First-principles data

crystal  symmetry  system  lab value  method  calculated energy gap [eV]
La$_{2}$Hf$_{2}$O$_{7}$  C2/m  -  La2Hf2O7 (amorphous): optical gap = 5.45 eV (film, indirect, annealed at 900 C, transmittance Tauc plot)  r2SCAN  4.6
chalcopyrite AgAlSe$_{2}$  -  -0.5% uniaxial strain along [001]  unstrained AgAlSe2 (I-42d): band gap = 2.55 eV  HSE06  2.3